Simulation summary

* WCo7 (Fm-3m), +2% biaxial strain in the (001) plane, other dimensions held: DFT-PBEsol mean nearest-neighbour distance 2.511 Å, shortest center-to-vertex distance in the W coordination polyhedron 2.511 Å, largest W–ligand distance in the first coordination shell 2.536 Å
* tin aluminum gallium nitride Sn6AlGa2N3 (No. 12): r2SCAN+SOC (remark: doubtful: it includes the strain energy of another functional's geometry) ΔEf 0.45 eV atom⁻¹
* Ga3Al2N4P (No. 160): MACE-MPA-0 (machine-learned potential) atomic volume 12.7 Å^3/atom
* SiO2 (P21): DFT-PBEsol (remark: doubtful) reciprocal of the direction-averaged inverse hole effective mass 2.357 m₀
* hafnium tantalum fluoride HfTaF6 (No. 225): PET-OMat-S (machine-learned potential) (remark: doubtful: the cell is unstable against strain in DFT) elastic tensor component C11 211.6 GPa, elastic tensor component C12 20.12 GPa, elastic tensor component C44 -10.19 GPa
* magnesium aluminum selenide Mg2Al2Se5 (No. 164), P = 3 GPa: GLLB-SC reciprocal of the direction-averaged inverse hole effective mass 0.715 m₀
* Sn2TiSe3Te3 (Cm): r2SCAN+rVV10 mean density of states in a window of roughly ±0.2 eV centred on EF 0.261 states/eV per atom
* Fe6C3N2 (No. 166), P = 2 GPa: DFT-PBEsol mean density of states in a window of roughly ±0.4 eV centred on EF 0.789 states/eV per atom
* C18H18Br2N2O2 (P-1): r2SCAN+D3(BJ)-ATM atomic volume 10.1 Å^3/atom [measured: volume = 10.70 Å³/atom (296 K, diffraction)]
* NaAgTe (Cmme): DFT (r2SCAN) reciprocal of the direction-averaged inverse hole effective mass 0.812 m₀
* CrCu5P (P4/mmm): MACE-MPA-0 (machine-learned potential) (remark: not the ground state) ΔEf 0.15 eV atom⁻¹
* C12H12CrO6 (R3), at 1.5 GPa: r2SCAN+rVV10 (remark: doubtful: the result may have an error that comes from the set-up or the analysis) electron band mass 4.18 m₀
* zirconium niobium boride Zr2NbB4 (No. 71), constrained to the Ti2NbB4 lattice: DFT (r2SCAN) R at 589 nm 53.31 %, refractive index at a wavelength of 589 nm 3.534, extinction coefficient k at 589 nm 3.118, refractive index at a wavelength of 193 nm 2.082, extinction coefficient k at 193 nm 2.206
* Cu2HgGeSe2Te2 (No. 38), uniaxial strain ∥ [100]: +3.6%: DFT (r2SCAN) strain energy per atom 5.863 meV/atom, tension-positive uniaxial stress 2.051 GPa
* In4GaAlSb6 (Cm): TPSS calculated Eg 0.00 eV
* ordered In0.5Ga0.5Se0.5Te0.5 (No. 187): BEEF-vdW atomic volume 33.4 Å^3/atom
* CaIn2CdCl6 (R3): r2SCAN0 calculated Eg 5.44 eV
* In2O (indium suboxide) (No. 227): DFT (r2SCAN) atomic volume 59.6 Å^3/atom
* Nb3TeI7 (P3m1), -0.8% uniaxial strain along [11-20]: r2SCANh calculated Eg 1.17 eV
* strontium niobium nitride Sr2NbN3 (No. 15): DFT (r2SCAN) (remark: doubtful) electron band mass 1.01 m₀
* GeO2 (germanium dioxide) (No. 14): hybrid DFT (HSE06) (remark: doubtful) reciprocal of the direction-averaged inverse hole effective mass 2.516 m₀
* CaAl2SiO6 (No. 9): HSE06+BSE refractive index at 589 nm including excitonic effects 1.774 [measured: CaAl2SiO6 (clinopyroxene, C2/c): refractive index = 1.71 (at 589 nm, least principal value)]
* Ti2N2Te (No. 164): MACE-MPA-0 (machine-learned potential) bulk modulus B0 102 GPa
* V-Al compound V5Al4 (No. 139), +1% (110) biaxial strain: DFT-PBEsol atomic volume 14.2 Å^3/atom
* NaAs3O4Br2 (No. 38): DFT-PBEsol electron band mass 0.38 m₀
* CrW3C2N2 (No. 156): DFT-PBEsol lowest ω_opt(Γ) (< 0 if imaginary) 98.52 1/cm
* PbWS2Se2 (No. 164): hybrid DFT (HSE06) mean density of states in a window of roughly ±0.2 eV centred on EF 0.266 states/eV per atom
* gadolinium gold germanide GdAuGe (No. 194): DFT-PBEsol ΔEf -0.86 eV atom⁻¹
* CoNi5Cu4 (P4/mmm): PET-OMat-S (machine-learned potential) bulk modulus B0 179 GPa
* vanadium palladium arsenide VPd5As (No. 123): DFT-PBEsol net magnetization 0.26 μ_B/atom
* Li2HgSiS2Se2 (Fmm2): PET-MAD-S 1.6 (machine-learned potential) Hill-averaged shear modulus GH 18.84 GPa, aggregate Young's modulus Y (VRH) 48.76 GPa, Poisson's ratio (Voigt–Reuss–Hill average) 0.294, isotropic aggregate VP 3.868 km/s, polycrystalline shear wave velocity 2.089 km/s, Debye temperature ΘD from the average sound velocity 246.5 K
* C10H10AuN2Se8 (P-1): r2SCAN+D3(BJ) ΔEf 0.10 eV atom⁻¹